First-principles data

Ho3NOSe2(20-1) surface in C2/m / r²SCAN / surface energy 0.61 J/m²
NiAs-type TiSb in P63/mmc, (10-12) surface / r²SCAN / work function 4.12 eV
C16Si15W in Cm / HSE / calculated band gap 1.55 eV
copper metasilicate (CuSiO3) in Pmma / r²SCAN / volume 11.7 Å³ per atom [measured: CuSiO3 (R-3): volume = 15.50 Å³/atom (diffraction)]
protactinium dicarbide (PaC2) in I4/mmm, (110) surface / r2SCAN+rVV10 / surface energy 1.53 J/m²
Mg8InSb7F40 in P1 / r²SCAN / shear modulus 30 GPa / Young's modulus 74 GPa
Al4CaNi(001) surface in Pmma / r²SCAN / adsorption energy of H by r2SCAN -0.74 eV / adsorption energy of NH2 by r2SCAN -1.31 eV / adsorption energy of H less that of NH2 by r2SCAN 0.57 eV
Al3CuLa(110) surface in I4mm / r²SCAN / work function 3.84 eV
Fe2MgO24P6SnTi2 in R3, gap: HSE06, wavelength: 589, thickness: 500 / r2SCAN+U with independent particles and HSE06's gap, where absorption reaches 1 per μm (remark: by direct transitions alone, 0.05 eV above the indirect gap) / photon energy at which absorption reaches 1 per μm 2.59 eV
C3Mo2Nb2 in C2/m, Zn at infinite dilution / r²SCAN / heat of solution of Zn 1.93 eV / heat of solution of Zn at saturation 2.00 eV / change of volume by one atom of Zn -0.5 Å³
Cu2GeS2Te in Imm2, neutral vacancy on the tellurium sublattice (VTe) / r²SCAN / change of the net moment by a vacancy 0.00 μB
Al2Cu2SeTe3 in C2 / HSE / calculated band gap 2.03 eV
CuO8RhS2 in C2/m / HSE / energy of formation -1.14 eV per atom
AlCHfTa in P-6m2 / r²SCAN / net moment 0.00 μB per atom
TaBe2 in Fd-3m, (111) surface / r²SCAN / surface energy 2.73 J/m²
τ1-Al3Fe3Si2(10-1) surface / r²SCAN / surface energy 1.53 J/m²